Calculated properties

band alignment in G0W0 (on r²SCAN's bands) gives a (100)-oriented surface of yttrium tin nitride (Y3Sn6N11) (space group P4bm) (atoms: as cut) a quasiparticle ionisation energy (IE) from G_0W_0 of 5.75 eV and a G0W0 electron affinity of 3.69 eV. band alignment in G0W0 (on r²SCAN's bands) predicts that a (010)-oriented surface of indium aluminum phosphide (InAl2P3) (space group Cc) has a quasiparticle ionisation energy (IE) from G_0W_0 of 6.48 eV and a G0W0 electron affinity of the most stable surface of 3.90 eV. band alignment in G0W0 (on r²SCAN's bands) gives a (010)-oriented surface of barium tantalum oxide (Ba2Ta2O7) (space group Cmcm) (atoms: as cut) a quasiparticle ionisation energy (IE) from G_0W_0 of 6.93 eV and a G0W0 electron affinity of 2.00 eV. band alignment in G0W0 (on r²SCAN's bands) gives a (10-1)-oriented surface of potassium silver bismuth oxide (KAgBi2O4) (space group C2) (remark: a learned potential puts a cut that couldn't be used 0.06 J/m² lower) a quasiparticle ionisation energy (IE) from G_0W_0 of 6.29 eV and a G0W0 electron affinity of the most stable surface of 3.89 eV. band alignment in G0W0 (on r²SCAN's bands) gives a (11-20)-oriented surface of CdAlSbTe (space group R3m) a quasiparticle ionisation energy (IE) from G_0W_0 of 5.91 eV and a G0W0 electron affinity of 3.89 eV. band alignment in G0W0 (on r²SCAN's bands) predicts that a (100)-oriented surface of barium strontium lead oxide (BaSrPb2O6) (space group Pmc21) (remark: from the mean of two faces 2.2 eV apart; about 1.6 eV more on a face of like energy; a learned potential puts a cut that couldn't be used 0.10 J/m² lower) has a quasiparticle ionisation energy (IE) from G_0W_0 of 5.75 eV and a G0W0 electron affinity of the most stable surface of 4.44 eV. band alignment in G0W0 (on r²SCAN's bands) gives the (110) surface of HgBeS2 (space group I-42d) a quasiparticle ionisation energy (IE) from G_0W_0 of 7.06 eV and a G0W0 electron affinity of the most stable surface of 4.23 eV. G₀W₀@r²SCAN, with the vacuum from r²SCAN predicts that a (01-18)-oriented surface of BaZr(BO3)2 (space group R-3c) has a quasiparticle ionisation energy (IE) from G_0W_0 of 8.03 eV and a G0W0 electron affinity of 0.89 eV. band alignment in G0W0 (on r²SCAN's bands) gives the (100) surface of LaWBO6 (space group P21) a quasiparticle ionisation energy (IE) from G_0W_0 of 9.64 eV and a G0W0 electron affinity of 3.32 eV. band alignment in G0W0 (on r²SCAN's bands) predicts that a (11-20)-oriented surface of ScAlCO (space group P63mc) has a quasiparticle ionisation energy (IE) from G_0W_0 of 4.98 eV and a G0W0 electron affinity of 2.42 eV. band alignment in G0W0 (on r²SCAN's bands) gives a (001)-oriented surface of scheelite-type SrMoO4 a quasiparticle ionisation energy (IE) from G_0W_0 of 8.65 eV, a G0W0 electron affinity of 2.47 eV, a G0W0 driving force for photocatalytic hydrogen evolution at pH 7 of 1.56 eV, a hole driving force for water oxidation (G0W0, pH 7) of 3.39 eV and a lesser of the water reduction and oxidation margins at pH 7 from G_0W_0 band edges of the most stable face of 1.56 eV. band alignment in G0W0 (on r²SCAN's bands) gives a (11-20)-oriented surface of CdAlSbS (space group R3m) a quasiparticle ionisation energy (IE) from G_0W_0 of 5.84 eV and a G0W0 electron affinity of the most stable surface of 4.54 eV. band alignment in G0W0 (on r²SCAN's bands) gives a (10-10)-oriented surface of gallium aluminum nitride (GaAlN2) (space group P3m1) a quasiparticle ionisation energy (IE) from G_0W_0 of 7.19 eV, a G0W0 electron affinity of 2.45 eV, a G0W0 driving force for photocatalytic hydrogen evolution at pH 7 of 1.57 eV, a hole driving force for water oxidation (G0W0, pH 7) of 1.94 eV and a lesser of the water reduction and oxidation margins at pH 7 from G_0W_0 band edges of the most stable face of 1.57 eV. band alignment in G0W0 (on r²SCAN's bands) gives a (010)-oriented surface of Ag3PTe4 (space group Pmn21) a quasiparticle ionisation energy (IE) from G_0W_0 of 5.31 eV and a G0W0 electron affinity of the most stable surface of 4.79 eV. band alignment in G0W0 (on r²SCAN's bands) predicts that a (001)-oriented surface of åkermanite (Ca2MgSi2O7) has a quasiparticle ionisation energy (IE) from G_0W_0 of 6.02 eV and a G0W0 electron affinity of the most stable surface of -1.74 eV. band alignment in G0W0 (on r²SCAN's bands) gives a (101)-oriented surface of magnesium beryllium telluride (MgBe2Te3) (space group Cc) (atoms: as cut) a quasiparticle ionisation energy (IE) from G_0W_0 of 6.07 eV and a G0W0 electron affinity of 2.73 eV. band alignment in G0W0 (on r²SCAN's bands) gives a (010)-oriented surface of perovskite SrSnO3 (space group Pnma) (remark: from the mean of two faces 1.8 eV apart; about 1.9 eV more on a face of like energy) a quasiparticle ionisation energy (IE) from G_0W_0 of 6.69 eV and a G0W0 electron affinity of the most stable surface of 2.49 eV. Experiment gives SrSnO3 (Pnma) an ionisation energy of 7.923 eV (film, 11 nm, in situ UPS). band alignment in G0W0 (on r²SCAN's bands) gives a (100)-oriented surface of K3SbTe3 (space group P213) a quasiparticle ionisation energy (IE) from G_0W_0 of 5.46 eV and a G0W0 electron affinity of the most stable surface of 2.40 eV. band alignment in G0W0 (on r²SCAN's bands) predicts that a (11-1)-oriented surface of Cd2Si2AsP3 (space group C2) has a quasiparticle ionisation energy (IE) from G_0W_0 of 6.07 eV and a G0W0 electron affinity of the most stable surface of 4.08 eV. band alignment in G0W0 (on r²SCAN's bands) gives a (001)-oriented surface of strontium magnesium titanium oxide (Sr2MgTi3O9) (space group P4/mmm) (remark: a learned potential puts a cut that couldn't be used 0.33 J/m² lower; the crystal distorts in a learned potential) a quasiparticle ionisation energy (IE) from G_0W_0 of 7.70 eV and a G0W0 electron affinity of the most stable surface of 3.95 eV. band alignment in G0W0 (on r²SCAN's bands) predicts that the (0001) surface of InSiTe3 (space group P-31m) has a quasiparticle ionisation energy (IE) from G_0W_0 of 6.01 eV and a G0W0 electron affinity of 4.94 eV. band alignment in G0W0 (on r²SCAN's bands) gives a (11-1)-oriented surface of WSb2O6 (space group C2/m) (remark: a learned potential puts a cut that couldn't be used 0.06 J/m² lower; the crystal distorts in a learned potential) a quasiparticle ionisation energy (IE) from G_0W_0 of 7.14 eV and a G0W0 electron affinity of the most stable surface of 4.06 eV. band alignment in G0W0 (on r²SCAN's bands) gives the (001) surface of KAlTe2 (space group C2/c) (against: water) a quasiparticle ionisation energy (IE) from G_0W_0 of 6.08 eV, a G0W0 electron affinity of 2.40 eV, a G0W0 driving force for photocatalytic hydrogen evolution at pH 7 of 1.63 eV, a hole driving force for water oxidation (G0W0, pH 7) of 0.83 eV and a lesser of the water reduction and oxidation margins at pH 7 from G_0W_0 band edges of the most stable face of 0.83 eV. band alignment in G0W0 (on r²SCAN's bands) gives the (010) surface of wolframite InTaO4 (space group P2/c) a quasiparticle ionisation energy (IE) from G_0W_0 of 8.38 eV, a G0W0 electron affinity of 2.64 eV, a G0W0 driving force for photocatalytic hydrogen evolution at pH 7 of 1.39 eV, a hole driving force for water oxidation (G0W0, pH 7) of 3.13 eV and a lesser of the water reduction and oxidation margins at pH 7 from G_0W_0 band edges of the most stable face of 1.39 eV.